Simulation summary

crystal; symmetry; case; theory; remark; result; experimental value
Mn-Au-Al compound MnAu2Al; Fm-3m; -; r2SCAN; -; volume 16 Å³ per atom; -
GeSb2S4; I-4m2; P = 4 GPa; LDA; -; "a-axis length 5.295 Å; c 10.41 Å; density ρ 5.055 g/cc; ⟨dNN⟩ 2.608 Å; mean first-shell distance at the S site 2.642 Å"; -
WO3; P-421m; -; RPBE; doubtful: it includes the strain energy of another functional's geometry; formation energy from the elements -2.0 eV atom⁻¹; WO3 (P21/c): formation enthalpy -201.45 kcal/mol, or -2.1839 eV/atom (298 K, yellow form)
NiSi (nickel silicide); Pm-3m; at the lattice parameters of NiAl; PBE; without LO-TO splitting; maximum zone-center phonon frequency (no LO-TO splitting) 173 cm⁻¹; NiSi (Pnma): highest zone-centre phonon 398 cm⁻¹ (film, Raman scattering at room temperature)
ordered LiCl0.8Br0.2; I4/mmm; -; PBE+D3(BJ); doubtful: it includes the strain energy of another functional's geometry; formation energy from the elements -1.9 eV atom⁻¹; -
Fe5SnN6 (iron tin nitride); C2/m; -; PBEsol; -; net spin moment 1.0 μ_B/atom; -
CO2; P3221; -; r2SCAN; -; total-energy difference E − E_P6422 -171.4 meV/atom; -
Sr2FeNbO6; P4/mmm; +1.5% biaxial strain in the (110) plane; r2SCAN; -; net spin moment 0.5 μ_B/atom; -